Calculated properties

crystal  space group  case  functional  remark  result  observed
ordered SrMg0.5Zn0.5PF  P2_1/m, monoclinic  periodic 2/2 multilayer  DFT (PBEsol)  -  energy at which optical absorption first reaches 10 per micrometre 2.729 eV; optical reflectivity at a wavelength of 589 nm 27.16 %; n at 589 nm 3.176; optical constant k at λ = 589 nm 0.032; n at 193 nm 0.814; optical constant k at λ = 193 nm 1.878  -
TiAg  Pmma, orthorhombic  -  DFT (PBEsol)  -  volume 16.3 Å³/atom  TiAg (P4/mmm): volume = 17.17 Å³/atom (diffraction)
TaVMo2Mn2Ge2  P-4m2, tetragonal  periodic 2/2 multilayer  PET-OMat-S (machine-learned potential)  -  formation energy per atom -0.06 eV atom⁻¹  -
ordered Mg0.75Zn0.25Se0.25S0.25Te0.5  Pmm2, orthorhombic  periodic 1/1 multilayer  r²SCAN+D4  -  electron effective mass m* 0.23 m_e  -
AcHClI  R3m, rhombohedral  -  rVV10  doubtful  directionally averaged hole effective mass (harmonic mean) 1.723 m_e  -
CsRbBr2Cl4  R-3m  2 + 2 superlattice  DFT (PBEsol)  -  volume 30.8 Å³/atom  -
chalcopyrite MgSiAs2  -  -  SCAN+rVV10  -  calculated energy gap 1.44 eV  band gap = 1.83 eV
Nb2Fe3Pt3  Pmmm, orthorhombic  -  r2SCAN meta-GGA  doubtful: it includes the strain energy of another functional's geometry  formation energy per atom -0.33 eV atom⁻¹  -
Mn2Mo2Fe  P4/n, tetragonal  periodic 2/2 multilayer  r2SCAN meta-GGA  doubtful: it includes the strain energy of another functional's geometry  formation energy per atom 0.26 eV atom⁻¹  -
ordered CaCoSn0.5Si0.5  P4mm, tetragonal  periodic 1/1 multilayer  MACE-MPA-0 (machine-learned potential)  -  formation energy per atom -0.41 eV atom⁻¹  -
Rh3Mg2In  P4/mmm  -  DFT (PBEsol)  -  density of states N(E) averaged over approximately EF ± 0.4 eV 0.527 states/eV per atom  -
Nb2IrPtSi2  P2_1/c, monoclinic  periodic 2/2 multilayer  DFT (PBEsol)  -  bulk modulus B0 250 GPa  -